DFT results

Compound	Symmetry	System	Method	Remark	Result	experimental value
Mg3NbN3	Cmcm	-	PBEsol	-	calculated energy band gap 0.0 eV	-
SrBi2O4	C2/m	-2% biaxial strain in the (100) plane	MACE-MPA-0+D3(BJ) (machine-learned potential)	-	cell volume per atom 18 A^3/atom	-
Ta4Co	I4/m	-	MACE-MPA-0 (machine-learned potential)	-	bulk modulus B 199 GPa	-
C4I2F6Te	C2/c	-	rVV10	doubtful	hole eff. mass (directional harmonic avg.) 4.015 m0	-
K2TiBr4I2	C2/m	under an applied pressure of 6 GPa	r²SCAN	-	hole eff. mass (directional harmonic avg.) 0.704 m0	-
IrCo4Ni	P3m1	-	MACE-MPA-0 (machine-learned potential)	-	minimum optical phonon frequency ω_min at the Γ point (imaginary modes negative) 64.48 cm-1	-
SbAs3Se6	P21/m	uniaxial [100] strain of -1.6%	rev-vdW-DF2	-	cell volume per atom 25 A^3/atom	-
Pb3HgSSe3	Pm	-	M06-HF	-	calculated energy band gap 5.6 eV	-
Ir6LiAl5	Cmmm	uniaxial [001] strain of +1.5%	WC	-	average DOS within approximately ±0.4 eV of the Fermi level 0.206 states/eV per atom	-
SrNi2SiGe	I4mm	-	MACE-MPA-0 (machine-learned potential)	-	heat of formation -0.5 eV/atom	-
BaP	P-6m2	-	r²SCAN	-	cell volume per atom 34 A^3/atom	-
Cr3Fe	Pm-3n	-	OFR2	doubtful	average DOS within approximately ±0.2 eV of the Fermi level 1.581 states/eV per atom	-
NaLaTi2O6	P4/mmm	uniaxial [110] strain of -0.8%	r²SCAN	-	average Poisson strain 0.213 %	-
NbReSTe3	P3m1	-	HSE06	doubtful: it includes the strain energy of another functional's geometry	heat of formation -0.2 eV/atom	-
layered perovskite Sr2Nb2O7	Cmc21	-	r²SCAN	-	cell volume per atom 14 A^3/atom	volume 13.58 Å³/atom (diffraction)
Cd2N	Pbcn	-	HSE03	-	cell volume per atom 17 A^3/atom	-
Ba2Sr2SnS5	P1	P1 order with 56% unlike pairs	r²SCAN	doubtful: it includes the strain energy of another functional's geometry	relative energy E_rel (reference: Cm ordering) -15.46 meV/atom	-
Cs2K2Mg4Sb3As	I4mm	-	PBEsol	-	hole eff. mass (directional harmonic avg.) 0.498 m0; VRH shear modulus G 12.36 GPa; aggregate Young's modulus Y (VRH) 30.80 GPa; elastic constant C11 51.40 GPa; elastic constant C12 7.85 GPa	-
ScAgO2	P63/mmc	-	HSE06	-	calculated energy band gap 3.6 eV	ScAgO2 (R-3m): optical gap 3.8 eV (powder, diffuse reflectance)
CsIF2	R-3m	-	HSE06	-	cell volume per atom 34 A^3/atom	-
W5Te8	C2/m	uniaxial [001] strain of -0.75%	r²SCAN	-	unit-cell parameter a 12.49 Å; cell length b 7.791 Å; cell parameter along the c axis 8.846 Å; ρ_calc 10.32 g/cm³; mean nearest-neighbour distance 2.679 Å; minimum first-shell coordination distance d_min of W 2.647 Å	-
Cr3Ni	Pm-3n	-	r²SCAN+rVV10	-	average DOS within approximately ±0.2 eV of the Fermi level 1.383 states/eV per atom	-
NiZn	Pm-3m	constrained to the NiNb lattice	HISS	-	average DOS within approximately ±0.2 eV of the Fermi level 0.270 states/eV per atom; DOS spin polarization near E_F -6.70 %; maximum spin magnetic moment on a single atom 0.640 Bohr magnetons	-
ScAl2	P6/mmm	-	LDA	-	cell volume per atom 17 A^3/atom	-
K2AlF6	P-3m1	under an applied pressure of 10 GPa	r²SCAN	-	change in cell volume -15.59 %	-
ZrPb2	Fddd	-	SevenNet-l3i5 (machine-learned potential)	-	bulk modulus B 66 GPa	-
full-Heusler Co2FeSi	-	-	PET-OMat-S (machine-learned potential)	-	VRH shear modulus G 66.03 GPa; aggregate Young's modulus Y (VRH) 177.1 GPa; elastic constant C11 221.0 GPa; elastic constant C12 167.7 GPa; elastic constant C44 119.1 GPa; ν (Hill average) 0.341	-
Cd3Zn5Te8	R3m	-	HSE06	-	calculated energy band gap 1.7 eV	-
PdTe2Br6	P-1	-	rVV10	-	heat of formation -0.6 eV/atom	-
Na2MgSnCl6	R3	-	GW (G0W0@HSE06)	-	calculated energy band gap 6.0 eV	-
CaAu2SiS4	I222	constrained to the SrAu2SiS4 lattice	PBEsol	-	calculated direct band gap 1.220 eV	-
BaCu2O3	Cmmm	-	mTASK	-	average DOS within approximately ±0.2 eV of the Fermi level 0.270 states/eV per atom	-